DFT results

(100) Cu3Ge2Ta2O12 surface in Pn-3, #201 by r²SCAN+U (remark: may be polar) => surface energy 1.5 J/m²
LiMg7B16 in P6/mmm, #191 by r²SCAN, at 300 K with vibrations => volume at 300 K with vibrations by r2SCAN 9.64 Å³ per atom
Fe5Co3 in Im-3m, #229 by DFT (r2SCAN) => volume 11 Å³ per atom
NaGdHg30Se8S24 in Cm, #8 by r²SCAN+rVV10 => formation energy -0.3 eV per atom
(1-10) Hf2Zr4SiBr12 surface in P-1, #2 by r²SCAN+rVV10 => surface energy 0.3 J/m²
CuInTe2 (copper indium telluride) in P212121, #19 by r²SCAN+rVV10 => density 6.08 g/cm³, cohesive energy 3.22 eV/atom [measured: CuInTe2 (I-42d): cohesive energy 2.78 eV per atom (heat of atomization); CuInTe2 (chalcopyrite, I-42d): density 6.02 g/cm³]
Ba7ZnNb16O48 in Pm, #6 by r²SCANh => density 5.50 g/cm³, energy above competing phases 27 meV/atom
Zr8Ru7OsTe8 in F-43m by DFT (r2SCAN) => volume 21 Å³ per atom
Mg6Nb5O17(PO4) in Cm, #8 by r²SCANh => volume 13 Å³ per atom
Pd4Sb in R-3m, #166 by DFT (r2SCAN) => density 11.39 g/cm³, energy above competing phases 52 meV/atom, cohesive energy 4.10 eV/atom, states at Fermi level 0.52 per eV per atom
Be8B2Cl5F17 in Pm by hybrid DFT (HSE06) => calculated band gap 6.4 eV
LiGeSe2 in C2/m, #12 by hybrid DFT (HSE06) => calculated least direct gap 1.90 eV, calculated band gap with spin-orbit coupling 1.89 eV [measured: LiGeSe2 (P-1): band gap 2.08 eV (UV-visible-NIR diffuse reflectance)]